Calculated properties

Compound	Symmetry	System	Method	Remark	Result	lab value
S7 Sn3 Te1 Ti1	P3m1	-	rev-vdW-DF2	-	density of states within about 0.4 eV of the Fermi level 0.337 states/eV per atom	-
Fe2 Np1 Si2	I4/mmm	-	DFT-PBEsol	-	volume 14 Å³/atom	-
Au1 Fe1 Ti4	P4/mmm	-	SevenNet-0 (machine-learned potential)	-	energy of formation -0.3 eV/atom	-
ordered Sr0.2Ba0.8O	C2/m	-	rigid-ion Morse (force field)	-	shear modulus (Hill average) 30.97 GPa; Young's modulus (Hill average) 79.25 GPa; Poisson's ratio (Hill average) 0.279; longitudinal speed of sound in a polycrystal 4.122 km/s; transverse speed of sound in a polycrystal 2.281 km/s; elastic Debye temperature 278.8 K	-
ordered K0.5Na0.5TaO3	Amm2	ε_biax = +3% in the (100) plane	SevenNet-0 (machine-learned potential)	-	volume 13 Å³/atom	-
Rb4NaInLi2Te4	I-42m	-	hybrid DFT (HSE06)	-	energy of formation -1.0 eV/atom	-
Rh8Cu	I4/mmm	-	DFT-PBEsol	-	volume 13 Å³/atom	-
ordered InSe0.5S0.5	P-3m1	-	GW (G0W0 from PBE)	-	theoretical band gap 1.3 eV	-
MnGa2Se4	I-4	-	N12	-	onset of strong absorption (10 per μm) 2.212 eV; reflectance at 589 nm 32.17 %; refractive index at 589 nm 3.597; extinction coefficient at 589 nm 0.285; refractive index at 193 nm 1.960; extinction coefficient at 193 nm 1.889	-
RbMgAgTe2	Cmme	-	hybrid DFT (HSE06)	-	theoretical smallest direct gap 2.944 eV	-
Ni1 Ta3 W2	P4/mmm	sheared by +4.5% between the [001] and [100] axes	DFT-PBEsol	-	density of states within about 0.2 eV of the Fermi level 0.931 states/eV per atom; energy relative to the unstrained cell 7.916 meV/atom; shear stress 3.577 GPa	-
Mn1 Na2 Sn1 Te4	P-4	-	DFT-PBEsol	-	onset of strong absorption (10 per μm) 1.537 eV; reflectance at 589 nm 31.44 %; refractive index at 589 nm 3.080; extinction coefficient at 589 nm 1.150; refractive index at 193 nm 1.317; extinction coefficient at 193 nm 1.882	-
Co1 Ir1 Zr1	Imma	ε_biax = -0.5% in the (010) plane	DFT (r2SCAN)	-	theoretical band gap 0.0 eV	-
Se2 W1	P-6m2	-	GFN1-xTB (tight binding)	doubtful: it relaxed to a cell whose proportions differ from the given one's by over 8%	volume 21 Å³/atom	Se2 W1 (P63/mmc): volume = 20.26 Å³/atom (diffraction)
Al3 Ga4 N1 P6	R3m	-	DFT (r2SCAN)	-	theoretical smallest direct gap 0.864 eV	-
Mg2MoO5	Cmcm	at 5 GPa	DFT (r2SCAN)	-	mean electron mass 1.34 m_e	-
Mo1 Ni2 Ru2 Si6 Ta1	Cm	+2% axial strain in the [001] direction	PET-OMAD-S (machine-learned potential)	-	volume 15 Å³/atom	-
TiW2Mo4Al	R3m	-2% uniaxial strain along [0001]	PET-OMat-S (machine-learned potential)	-	energy relative to the unstrained cell 4.982 meV/atom; uniaxial stress, positive in tension -5.229 GPa	-
PbZrO3	Amm2	-0.75% uniaxial strain along [001]	LDA+SOC	-	theoretical smallest direct gap 2.641 eV	-
Al1 Co3 Mo1 V3	P-6m2	-	vdW-DF-C09	doubtful: it includes the strain energy of another functional's geometry	energy of formation 0.0 eV/atom	-
La2 S1 Sb2 Sc4	Cm	using the La2Sc4As2S cell parameters	DFT-PBEsol	-	density of states within about 0.2 eV of the Fermi level 0.876 states/eV per atom	-
Ge2S3Te	-	sheet, -1.6% biaxial strain in its plane	WC	doubtful	work function 5.2 eV	-
Cu3 Sb1 Se4	I-42m	+1% axial strain in the [001] direction	DFT (r2SCAN)	-	lattice constant a 5.643 Å; lattice constant c 11.40 Å; density 5.746 g/cm³; mean distance to the nearest neighbour 2.428 Å; shortest distance from Se to its first shell of neighbours 2.401 Å; longest distance from Se to its first shell of neighbours 2.611 Å	unstrained Cu3 Sb1 Se4 (I-42m): a = 5.654 Å, density = 6 g/cm³ (298 K, pycnometric)
WAs4	C2/c	-	DFT-PBEsol	without LO-TO splitting	top optical phonon 298 cm-1	-
Al1 Ni1 Ru2	P4/mmm	-	DFT-PBEsol	-	bulk modulus 250 GPa	-
Au2 La1 Mg1 Zn2	C2/m	-	hybrid DFT (HSE06)	-	density of states within about 0.2 eV of the Fermi level 0.503 states/eV per atom	-
Au1 Cu3 In1 Ni1	P3m1	-	DFT (r2SCAN)	-	density of states within about 0.2 eV of the Fermi level 0.407 states/eV per atom	-
FrLiHgS2	I-4m2	-	DFT-PBEsol	-	mean electron mass 0.16 m_e	-
Cl1 Fe1 K1 O6	P312	at 5 GPa	vdW-DF-C09	-	largest spin moment on one atom 1.566 μB	-
Sn4C2TeSe	P-6m2	-	DFT (LDA)	-	energy of formation 0.7 eV/atom	-
Ni3 Pt1 S6	R-3	ordered R-3 structure with 12% unlike-atom pairs	PET-OMat-S (machine-learned potential)	-	volume 16 Å³/atom	-
Mg3La3Pt2Li	P-62m	-	DFT (r2SCAN)	-	density of states within about 0.2 eV of the Fermi level 0.699 states/eV per atom	-